When PtSnSe3 (C2/m) is calculated with r2SCAN+rVV10, the unit-cell edge length a is 15.60 Å, the b is 3.748 Å, the cell parameter along the c axis is 9.687 Å, the volumetric mass density is 6.816 g/cm3, the mean NN distance is 2.487 Å and the angle between the a and c axes of the conventional cell is 108.6 deg.
When monoclinic Mg5S2SeTe2 (C2/m, monoclinic) is calculated with r2SCAN, the effective mass of electrons is 0.29 m_e.
We ran SevenNet-0 (machine-learned potential) on orthorhombic InYO2 (Pmmm, orthorhombic) and found that its ΔH_f is -2.1 eV atom⁻¹.
We ran vdW-DF3-opt1 on Y5Cu4Ga (P4/mmm) (remark: doubtful: it includes the strain energy of another functional's geometry) and found that its ΔH_f is -0.3 eV atom⁻¹.
When D019 Fe3Sn (P6_3/mmc, hexagonal) is calculated with r2SCAN, the mean atomic volume is 14 A^3/atom. Experimentally, it has a volume of 13.98 Å³/atom (diffraction).
When ilmenite-type CuVO3 (R-3, rhombohedral) (under uniaxial strain of +1.5% in the [0001] direction) is calculated with r2SCAN, the strain averaged over the two transverse directions is -0.334 %.
When monoclinic FeCo2Pt5 (Cm, monoclinic) is calculated with PBEsol, the ΔH_f is -0.1 eV atom⁻¹.
We ran GAM on rhombohedral RuRh2CoAl4 (R-3m, rhombohedral) and found that its density of states within about 0.2 eV of the Fermi energy is 0.214 states/eV per atom.
When rhombohedral AlCo3Ag (R3m, rhombohedral) is calculated with r2SCAN, the mean atomic volume is 13 A^3/atom.
When tetragonal MnGa2Se4 (I-4, tetragonal) (under uniaxial strain of +0.5% in the [001] direction) is calculated with PBEsol, the mean atomic volume is 24 A^3/atom. Experimentally, unstrained MnGa2Se4 (I-4) has a volume of 24.76 Å³/atom (diffraction).
We ran r2SCAN on tetragonal ordered In0.5Al0.5Ni (P4/mmm, tetragonal) and found that its volumetric mass density is 8.014 g/cm3, its mean NN distance is 2.537 Å, its unit-cell edge length a is 2.928 Å and its average distance from the In site to its 14 nearest neighbors is 2.844 Å.
We ran HISS on CuAuSn6 (R-3) and found that its calculated E_g is 0.0 eV.